DFT results

| compound | symmetry | case | method | remark | result | observed |
|---|---|---|---|---|---|---|
| matlockite-type BaFCl | - | +2.4% shear strain between [001] and [110] | HLE16 | - | average high-frequency dielectric constant 2.464; static refractive index n(0) averaged over directions 1.570 | unstrained BaFCl (tetragonal, P4/nmm): refractive index 1.64 (at 589 nm, single index listed) |
| In$_{2}$Te$_{3}$ | #167 | - | PET-MAD-S 1.6 (machine-learned potential) | - | mean atomic volume 32.5 Å³/atom | In2Te3 (F-43m): volume 35.18 Å³/atom (diffraction) |
| SnZn$_{2}$AuCa | #107 | - | PET-MAD-S 1.6 (machine-learned potential) | - | minimum optical phonon frequency ω$_{min}$ at the Γ point (imaginary modes negative) 60.55 cm-1 | - |
| BSe | #166 | +1.6% biaxial strain in the (0001) plane, other dimensions held | HSE06+D3(BJ) | doubtful: a control may not isolate what it is meant to, or may not be quite as described | calculated minimum direct band gap 3.764 eV | - |
| ordered W$_{0.8}$Mo$_{0.2}$ | #12 | - | DFT (r2SCAN) | - | average nearest-neighbor distance at the 14-coordinate W site 2.923 angstrom | - |
| Na2AgRhCl6 | R3 | - | hybrid DFT (HSE06) | - | mean atomic volume 25.5 Å³/atom | - |
| PtCoSi | P4/nmm | - | DFT (r2SCAN) | - | 300 K lattice-scattering resistivity in the basal plane 27.73 μΩ·cm; phonon-induced electrical resistivity in the c direction at 300 K 19.86 μΩ·cm; electron-phonon coupling strength λ 0.303; electron mean free path λ (300 K) 5.152 nm | - |
| AlSe | P63/mmc | - | r²SCAN+D3(BJ) | - | mean atomic volume 19.8 Å³/atom | - |
| Al$_{4}$GaInPd$_{4}$ | #12 | -2% uniaxial strain along [001] | DFT (r2SCAN) | - | N(E) within ~0.2 eV of E$_{F}$ 0.237 states/eV per atom; E$_{strained}$ − E$_{unstrained}$ 3.178 meV per atom; longitudinal stress in uniaxial tension (+) or compression (−) -3.118 GPa | - |
| B2Al2PAs3 | Cm | - | AFQMC | - | cohesive energy 4.153 eV/atom | - |
| tetragonal zircon BiVO4 | I41/amd | -0.8% uniaxial strain along [100] | MACE-MPA-0 (machine-learned potential) | - | minimum optical phonon frequency ω$_{min}$ at the Γ point (imaginary modes negative) 71.61 cm-1 | - |
| AuMg$_{3}$Ca$_{2}$ | #166 | - | DFT-PBEsol | - | single-crystal elastic constant C44 23.01 GPa; direction-averaged Drude plasma frequency 5.146 eV; bare in-plane plasma frequency ω$_{p}$,ab 5.122 eV; Drude plasma frequency for light polarized along c 5.194 eV; direction-averaged resistivity scaling figure of merit (ρ$_{0λ}$) 12.96 10⁻¹⁶ Ω m²; resistivity–mean free path product in the basal plane 12.81 10⁻¹⁶ Ω m² | - |
| ordered Sc$_{0.875}$In$_{0.125}$N | #123 | - | DFT (r2SCAN) | - | mean atomic volume 11.5 Å³/atom | - |
| Zn$_{3}$PCl$_{2}$I | #6 | - | DFT-PBEsol | - | directionally averaged hole effective mass (harmonic mean) 0.385 m₀; Voigt–Reuss–Hill shear modulus 15.45 GPa; VRH-averaged elastic modulus E 39.66 GPa; Hill-averaged Poisson ratio 0.283; polycrystalline longitudinal elastic wave velocity v$_{l}$ 3.587 km/s | - |
| ordered Cs$_{1.5}$Rb$_{0.5}$Te | #115 | +1.5% biaxial strain in the (001) plane, other dimensions held | DFT-PBEsol | - | E$_{strained}$ − E$_{unstrained}$ 2.007 meV per atom; mean biaxial stress (tension positive) 0.378 GPa | - |
| PbHg2MgTeS3 | P1 | - | DFT-PBEsol | - | average electron effective mass 0.36 m₀ | - |
| Au$_{2}$KSbSe$_{4}$ | #121 | - | PET-OMat-S (machine-learned potential) | - | heat of formation -0.28 eV/atom | - |
| Zn$_{2}$CaSeO$_{6}$ | #146 | - | r²SCAN+D3(BJ) | doubtful | directionally averaged hole effective mass (harmonic mean) 5.112 m₀ | - |
| ZrBaAs$_{2}$O$_{8}$ | #12 | - | G0W0+BSE | - | E$_{b}$ (lowest direct exciton) 1.215 eV; excitation energy of the lowest-lying bright excitonic state 6.064 eV; n at 589 nm including e–h interaction 1.738 | - |
| Sn$_{2}$Ta$_{2}$S$_{7}$Se | #156 | -0.75% uniaxial strain along [11-20] | DFT (LDA) | - | N(E) within ~0.4 eV of E$_{F}$ 0.312 states/eV per atom | - |
| Sc$_{2}$CS | #166 | - | DFT (r2SCAN) | - | mean atomic volume 15.3 Å³/atom | - |
| Ru$_{2}$W$_{3}$Ta$_{2}$ | #166 | - | DFT-PBEsol | without LO-TO splitting | maximum zone-center phonon frequency (no LO-TO splitting) 203 cm-1 | - |
| Sc$_{6}$S$_{2}$Se$_{2}$Te$_{5}$ | #12 | - | r²SCAN+D3(BJ) | without LO-TO splitting | maximum zone-center phonon frequency (no LO-TO splitting) 339 cm-1 | - |
| PtAg | P63/mmc | - | DFT (r2SCAN) | - | mean atomic volume 16.0 Å³/atom | - |
| MgCaH$_{2}$N$_{2}$ | #58 | - | DFT-PBEsol | - | mean atomic volume 9.3 Å³/atom | - |
| Al$_{4}$ZnNi | #141 | - | DFT (r2SCAN) | - | mean atomic volume 16.0 Å³/atom | - |
| ordered Ba$_{0.8}$Ca$_{0.2}$Se | #166 | - | optB88-vdW | - | minimum optical phonon frequency ω$_{min}$ at the Γ point (imaginary modes negative) 41.68 cm-1 | - |
| Ti2SSe3 | P-3m1 | - | r²SCAN+rVV10 | - | heat of formation -1.38 eV/atom | - |
| CdInAlTe4 | I-4 | - | DFT (r2SCAN) | - | directionally averaged hole effective mass (harmonic mean) 0.307 m₀ | - |
| CaCsCO$_{3}$F | #187 | - | DFT-PBEsol | - | heat of formation -2.45 eV/atom | - |
| SnSrTe$_{2}$ | #166 | - | WC | - | directionally averaged hole effective mass (harmonic mean) 0.346 m₀ | - |
| PbSnF$_{2}$Br$_{2}$ | #6 | - | hybrid DFT (HSE06) | - | calculated E$_{gap}$ 3.08 eV | - |